With DFT-HSE06, we obtain for MgZn5S5Se in Cm a calculated widest band gap in the vicinity of the Fermi level of 3.178 eV and a calculated ε(lowest unoccupied) − ε(highest occupied) of 3.178 eV. Calculations on HfGeSiN₄ in I2₁2₁2₁ with DFT-PBEsol yield a calculated widest band gap in the vicinity of the Fermi level of 2.718 eV and a calculated ε(lowest unoccupied) − ε(highest occupied) of 2.718 eV. With DFT (LDA), we obtain for Pb substituting for In in InGeI3 in Cmcm (1 in 6) a calculated widest band gap in the vicinity of the Fermi level of 1.429 eV and a calculated ε(lowest unoccupied) − ε(highest occupied) of 0.000 eV. Calculations on a K atom occupying a Sr lattice site (K_{Sr}) in TaCoSr₂O₆ in Fm3̄m (1 in every 8 substituted) with DFT-HSE06 (remark: doubtful: the cells may be in different spin or electronic states, so their differences needn't come from the stated change) yield a calculated widest band gap in the vicinity of the Fermi level of 0.926 eV, a calculated ε(lowest unoccupied) − ε(highest occupied) of 0.000 eV, a total spin magnetic moment of the cell of 7 Bohr magnetons and a largest single-site spin moment (m_max) of 2.014 Bohr magnetons. With M06-SX, we obtain for Mg2SSe in I-42d a calculated widest band gap in the vicinity of the Fermi level of 4.250 eV and a calculated ε(lowest unoccupied) − ε(highest occupied) of 4.250 eV. With DFT-HSE06, we obtain for a neutral I-on-Br antisite (I_{Br}) (5-fold site) in ThCs₂Br₅I in I4mm (36-atom host supercell) a calculated widest band gap in the vicinity of the Fermi level of 4.814 eV and a calculated ε(lowest unoccupied) − ε(highest occupied) of 4.814 eV. With DFT-HSE06, we obtain for a neutral Cd monovacancy (V_{Cd}) in Zn₂HgCdS₄ in I4̄ (32-atom host supercell) (remark: doubtful: the moment doesn't fit the electron count, so bands are partly filled on this k-mesh) a calculated widest band gap in the vicinity of the Fermi level of 1.692 eV, a calculated ε(lowest unoccupied) − ε(highest occupied) of 0.000 eV, a total spin magnetic moment of the cell of 1.75 Bohr magnetons and a largest single-site spin moment (m_max) of 0.246 Bohr magnetons. Calculations on Ba2Ga4PSe7 in P1 (middle pair) with DFT-HSE06 yield a calculated widest band gap in the vicinity of the Fermi level of 2.020 eV, a calculated ε(lowest unoccupied) − ε(highest occupied) of 2.020 eV and a defect pairing energy (negative when pairing is favourable) of -1.194 eV. Calculations on a Te atom occupying a Se lattice site (Te_{Se}) (site 2 of 3) in HfSe₃ in P2₁/m (1 in every 24 substituted) with HSE06+D3(BJ) yield a calculated widest band gap in the vicinity of the Fermi level of 0.927 eV and a calculated ε(lowest unoccupied) − ε(highest occupied) of 0.927 eV. In experiments on undoped HfSe3 (P21/m), the band gap is 1.02 eV. With DFT-r2SCAN, we obtain for In₆PAs₅ in R3 a calculated widest band gap in the vicinity of the Fermi level of 0.285 eV and a calculated ε(lowest unoccupied) − ε(highest occupied) of 0.285 eV. Calculations on SrNaBO₃ in P2₁/c with HSEsol yield a calculated widest band gap in the vicinity of the Fermi level of 5.535 eV and a calculated ε(lowest unoccupied) − ε(highest occupied) of 5.535 eV. With DFT (LDA), we obtain for a Ga atom occupying a Ge lattice site (Ga_{Ge}) in InZnGeN₃ in P2₁ (1 in every 6 substituted) a calculated widest band gap in the vicinity of the Fermi level of 0.923 eV and a calculated ε(lowest unoccupied) − ε(highest occupied) of 0.000 eV. With HLE17, we obtain for a Br atom occupying a Cl lattice site (Br_{Cl}) in In₄ClI₃ in Cmmm (1 in every 4 substituted) a calculated widest band gap in the vicinity of the Fermi level of 2.216 eV and a calculated ε(lowest unoccupied) − ε(highest occupied) of 2.216 eV. Calculations on Ni substituting for Mn in MnBiAsO5 in P-1 (1 in 4) with SCAN+rVV10 yield a calculated widest band gap in the vicinity of the Fermi level of 1.736 eV and a calculated ε(lowest unoccupied) − ε(highest occupied) of 1.736 eV. Calculations on a Sn atom occupying a Si lattice site (Sn_{Si}) in Mg₂SiO₄ in P3̄m1 (25% Sn-doped) with DFT-HSE06 yield a calculated widest band gap in the vicinity of the Fermi level of 5.185 eV and a calculated ε(lowest unoccupied) − ε(highest occupied) of 5.185 eV. Measurements on undoped Mg2SiO4 (forsterite, Pnma) find an optical gap of 7.5 eV (single crystal, onset of absorption, possibly excitonic, band gap may be higher, optical transmission). Calculations on a Sb atom occupying a Si lattice site (Sb_{Si}) (site 1 of 2) in two-layer pseudowollastonite (CaSiO₃) (1 in every 6 substituted) with DFT-PBEsol (remark: doubtful) yield a calculated widest band gap in the vicinity of the Fermi level of 1.787 eV. With HISS+SOC, we obtain for Cd₄MgS₃Se₂ in Cm a calculated widest band gap in the vicinity of the Fermi level of 2.530 eV and a calculated ε(lowest unoccupied) − ε(highest occupied) of 2.530 eV. Calculations on a neutral Se-on-Te antisite (Se_{Te}) (site 2 of 3) in Fe₂Te₃Se in Pm (24-atom host supercell) with DFT-HSE06 yield a calculated widest band gap in the vicinity of the Fermi level of 1.260 eV and a calculated ε(lowest unoccupied) − ε(highest occupied) of 1.260 eV. Calculations on ZrAgYS₄ in Imma with DFT-HSE06 yield a calculated widest band gap in the vicinity of the Fermi level of 1.488 eV and a calculated ε(lowest unoccupied) − ε(highest occupied) of 1.488 eV. With DFT-PBEsol, we obtain for an As atom occupying a Zn lattice site (As_{Zn}) in ilmenite-type ZnGeO₃ in R3̄ (1 in every 8 substituted) a calculated widest band gap in the vicinity of the Fermi level of 1.873 eV and a calculated ε(lowest unoccupied) − ε(highest occupied) of 0.000 eV. With DFT (LDA), we obtain for AlAg₂BS₄ in I4̄ a calculated widest band gap in the vicinity of the Fermi level of 1.811 eV and a calculated ε(lowest unoccupied) − ε(highest occupied) of 1.811 eV. Calculations on a Ti atom occupying a vanadium lattice site (Ti_{V}) in VScO₄ in Cmcm (1 in every 6 substituted) with DSH yield a calculated widest band gap in the vicinity of the Fermi level of 3.697 eV, a calculated ε(lowest unoccupied) − ε(highest occupied) of 1.256 eV, a total spin magnetic moment of the cell of 1 Bohr magnetons and a largest single-site spin moment (m_max) of 0.463 Bohr magnetons. As measured, undoped VScO4 (I41/amd) has an optical gap of 3.49 eV (77 K, lowest band of the luminescence excitation spectrum). Calculations on an Al atom occupying a Zn lattice site (Al_{Zn}) in ZnCdTe₂ in R3m (1 in every 7 substituted) with DFT-HSE06 yield a calculated widest band gap in the vicinity of the Fermi level of 1.443 eV and a calculated ε(lowest unoccupied) − ε(highest occupied) of 0.000 eV. Calculations on La5YO9 in P31m with r2SCANh yield a calculated widest band gap in the vicinity of the Fermi level of 5.123 eV and a calculated ε(lowest unoccupied) − ε(highest occupied) of 5.123 eV.